Ga₂WOF₅ in I4mm; r2SCAN meta-GGA (remark: doubtful: the average over energy may be far from the value at the Fermi level itself, and can even change the other way); mean density of states in a window of roughly ±0.2 eV centred on EF 0.590 states/eV per atom
CaAg2Si2 in I4/mmm; OFR2; mean density of states in a window of roughly ±0.2 eV centred on EF 0.282 states/eV per atom
Cu₃Y₃CdMg₂ in Amm2, -2.25% biaxial (001) strain at constant perpendicular cell length; MS-PBEl; mean density of states in a window of roughly ±0.2 eV centred on EF 0.750 states/eV per atom
Sc₂Te in P3̄m1, in the Sc₂Se lattice; rev-vdW-DF2; mean density of states in a window of roughly ±0.2 eV centred on EF 1.022 states/eV per atom
CoTa₇ in Im3̄m; optB86b-vdW; mean density of states in a window of roughly ±0.2 eV centred on EF 1.096 states/eV per atom
AuIr₂Zr in P4/mmm, ε_[001] = -1%, uniaxial; revTPSS; mean density of states in a window of roughly ±0.2 eV centred on EF 0.739 states/eV per atom; mean Fermi velocity ⟨vF⟩ 3.443 10⁵ m/s
Mn3Sn in P63/mmc, +2.4% shear strain between [0001] and [1-100]; r2SCAN meta-GGA; mean density of states in a window of roughly ±0.2 eV centred on EF 0.794 states/eV per atom; spin polarization near EF -53.54 %; largest on-site spin moment 3.826 μ_B; vs expt.: unstrained Mn3Sn (P63/mmc): ordered moment = 3 μB (for Mn, by neutron diffraction)
PtCoGeSi in Pmc2₁; LAK; mean density of states in a window of roughly ±0.2 eV centred on EF 0.176 states/eV per atom
K2ZrTaC6 in Fm-3m, on the lattice of K2ZrTaO6; HSE06 hybrid DFT; mean density of states in a window of roughly ±0.2 eV centred on EF 0.468 states/eV per atom
delta-SnAu in P6₃/mmc, ε_[0001] = -0.75%, uniaxial; TASK; mean density of states in a window of roughly ±0.2 eV centred on EF 0.289 states/eV per atom; mean Fermi velocity ⟨vF⟩ 13.11 10⁵ m/s
Ni2PtAl3 in P3m1, -1% biaxial strain in the (10-10) plane; r2SCAN meta-GGA; mean density of states in a window of roughly ±0.2 eV centred on EF 0.454 states/eV per atom; elastic strain energy 2.161 meV per atom; ⟨σ∥⟩ (tension positive) -2.693 GPa
PdWNb₆ in I4/mmm; DFT (PBEsol); mean density of states in a window of roughly ±0.2 eV centred on EF 0.762 states/eV per atom; G_VRH 67.29 GPa; polycrystalline Young's modulus (Hill) 182.1 GPa; elastic stiffness coefficient c11 308.6 GPa; elastic stiffness coefficient c12 163.1 GPa; elastic stiffness coefficient c13 153.1 GPa
Ru8Ag in I4/mmm; r2SCAN meta-GGA; mean density of states in a window of roughly ±0.2 eV centred on EF 0.886 states/eV per atom; spin polarization near EF -1.50 %; largest on-site spin moment 0.895 μ_B
L10 PtNi; r2SCAN+rVV10; mean density of states in a window of roughly ±0.2 eV centred on EF 0.989 states/eV per atom; mean Fermi velocity ⟨vF⟩ 4.150 10⁵ m/s; spin polarization near EF -61.41 %; largest on-site spin moment 0.937 μ_B; vs expt.: Ni0.5Pt0.5 (alloy, Fm-3m): ordered moment = 0.28 μB (for Ni, magnetic diffuse neutron scattering)
Al₄Ni₂PtTa in R3m; DFT (PBEsol); mean density of states in a window of roughly ±0.2 eV centred on EF 0.318 states/eV per atom
Sc2RhCu in Fm-3m; WC; mean density of states in a window of roughly ±0.2 eV centred on EF 0.667 states/eV per atom; mean Fermi velocity ⟨vF⟩ 5.232 10⁵ m/s